Q: What does PBEsol give for AgCuMn2O4 (P-6m2) (remark: not the ground state)?
A: The mean density of states in a window of roughly ±0.2 eV centred on E_F is 0.482 states/eV per atom, the near-E_F spin polarization is 84.07 %, the C11 is 80.75 GPa, the C12 is 173.8 GPa, the C13 is 127.2 GPa and the C33 is 386.2 GPa.

Task: estimate the PBEsol result for Al2NP (P3m1) (at p = 2.5 GPa).
Answer: lowest ω_opt(Γ) (< 0 if imaginary) 143.3 cm^-1

Task: estimate the r²SCAN result for LaZrTaO6 (P-31c).
Answer: lowest ω_opt(Γ) (< 0 if imaginary) 71.18 cm^-1, average ε_∞ 4.189, polarization-averaged long-wavelength refractive index 2.047 and optical birefringence (extraordinary minus ordinary) -0.175

Q: What does PET-OMat-S (machine-learned potential) give for ScBiO4 (C2/c)?
A: The shear modulus (VRH average) is 49.12 GPa, the VRH-averaged elastic modulus E is 127.9 GPa, the Voigt-Reuss-Hill Poisson ratio ν_VRH is 0.302, the longitudinal wave speed c_L in a polycrystal is 4.960 km/s, the polycrystalline transverse sound velocity is 2.640 km/s and the elastic Debye temperature θ_D is 378.6 K.

Experimentally, unstrained NbO (Pm-3m) has a volume of 12.44 Å³/atom (diffraction).
Q: What does PET-MAD-S 1.6 (machine-learned potential) give for NbO (Pm-3m) (-1% uniaxial strain along [111])?
A: The mean atomic volume is 12.6 Å^3/atom.

Task: estimate the PET-OMat-S (machine-learned potential) result for Ni3Co4Ge2 (P-3m1).
Answer: bulk modulus K 183 GPa

Q: What does PBEsol give for WCuNi2 (I-4m2) (using the WPtNi2 cell parameters)?
A: The magnetic moment per atom is 0.00 μ_B/atom.

Q: What does r²SCAN give for CrHfWN3 (P3m1)?
A: The density is 12.55 g/cm3, the mean NN distance is 2.126 angstrom, the a-axis length is 2.879 angstrom, the c lattice constant is 8.408 angstrom and the mean distance between the hafnium site and the 6 closest atoms is 2.309 angstrom.

Task: estimate the HSE06 result for Cu2Ni2AsP (P4mm).
Answer: mean density of states in a window of roughly ±0.2 eV centred on E_F 0.443 states/eV per atom

Q: What does LDA give for CdGaBiSe (R3m)?
A: The bulk modulus K is 50 GPa.

Task: estimate the mBJ result for Al2CO (R-3m) (at p = 3 GPa) (remark: doubtful: the run may have ended in a false, metastable or unconverged electronic or spin state).
Answer: theoretical band gap 1.74 eV

Q: What does MACE-MPA-0 (machine-learned potential) give for Co3Ga2Ge (Cmmm) ([100], [001] shear strain component = +3.6%)?
A: The lowest ω_opt(Γ) (< 0 if imaginary) is 104.1 cm^-1.

Task: estimate the MACE-MPA-0 (machine-learned potential) result for Zr3PdZn2 (P4mm).
Answer: C44 58.08 GPa, Voigt-Reuss-Hill Poisson ratio ν_VRH 0.365, longitudinal wave speed c_L in a polycrystal 4.385 km/s, polycrystalline transverse sound velocity 2.022 km/s and elastic Debye temperature θ_D 255.0 K

Task: estimate the PET-MAD-S 1.6 (machine-learned potential) result for HfZrTi2Ni4Ge4 (Pm) ([010], [001] shear strain component = +3.38%) (remark: without LO-TO splitting).
Answer: ω_max(Γ) 294 cm^-1

Measurements on Se (phase not stated) find a density of 4.81 g/cm³ (printed as specific gravity).
Task: estimate the r2SCAN+D3(BJ) result for Se (C2/m).
Answer: density 4.526 g/cm3, mean NN distance 2.159 angstrom, a-axis length 11.38 angstrom, lattice constant b 8.033 angstrom, c lattice constant 5.604 angstrom and interaxial angle β in the conventional cell 115.1 degrees

Task: estimate the PBEsol result for CsKNa2Te2 (P4mm).
Answer: CBM effective mass 0.23 m₀

As measured, SnSSe (alloy, P-3m1) has a band gap of 1.59 eV (nanostructure, diffuse reflectance).
Task: estimate the HSE06+D3(BJ) result for SnSSe (Pmn21).
Answer: theoretical band gap 1.42 eV

Q: What does LDA give for quaternary Heusler MnCoNiSn (F-43m)?
A: The ΔE_f is -0.04 eV/atom.

When unstrained WS2 (P63/mmc) is measured, the volume is 17.68 Å³/atom (diffraction).
Task: estimate the r2SCAN+rVV10 result for 2H-WS2 (P63/mmc) (-0.75% biaxial strain in the (0001) plane).
Answer: mean atomic volume 17.8 Å^3/atom

Q: What does HSE06 give for AuCuGa2O4 (P-6m2)?
A: The theoretical E_g^dir is 2.949 eV.

Q: What does HSE06 give for VMo3Ru4 (P-6m2) (remark: doubtful)?
A: The ΔE_f is 0.05 eV/atom.

Task: estimate the PBEsol result for Y2Ir2In (Immm) (+3% biaxial strain parallel to (100), zero out-of-plane strain).
Answer: lowest ω_opt(Γ) (< 0 if imaginary) 75.62 cm^-1

Experimentally, InNbO4 (P2/c) has a highest zone-centre phonon of 817 cm⁻¹ (powder, Raman spectroscopy).
Q: What does CHGNet 0.3.0 (machine-learned potential) give for InNbO4 (P2/c) (remark: without LO-TO splitting)?
A: The ω_max(Γ) is 710 cm^-1.

Q: What does r2SCAN+rVV10 give for GePtO4 (I41md)?
A: The mean atomic volume is 10.0 Å^3/atom.

Q: What does PBEsol+U give for Be2HgZnTe4 (P3m1)?
A: The lowest ω_opt(Γ) (< 0 if imaginary) is 21.66 cm^-1.

Task: estimate the HSE06 result for NbRuAs (F-43m).
Answer: mean atomic volume 17.1 Å^3/atom

Task: estimate the LDA result for Mg2ZnIn (Cmmm).
Answer: mean atomic volume 19.2 Å^3/atom

Task: estimate the LDA result for HfPt2Zn (P4/mmm).
Answer: mean atomic volume 15.5 Å^3/atom

Task: estimate the r²SCAN result for Fr6H2BrCl3 (Cm).
Answer: theoretical E_g^dir 3.084 eV

Q: What does MACE-MPA-0 (machine-learned potential) give for Si7C (Amm2) ([100], [001] shear strain component = +1.12%)?
A: The lowest ω_opt(Γ) (< 0 if imaginary) is 103.8 cm^-1.

Q: What does MACE-MPA-0 (machine-learned potential) give for Li2GaScO4 (I-4)?
A: The mean atomic volume is 12.0 Å^3/atom.

Task: estimate the HSE06 result for Pb2SSe (I41/amd) (at p = 3 GPa).
Answer: lowest ω_opt(Γ) (< 0 if imaginary) 37.10 cm^-1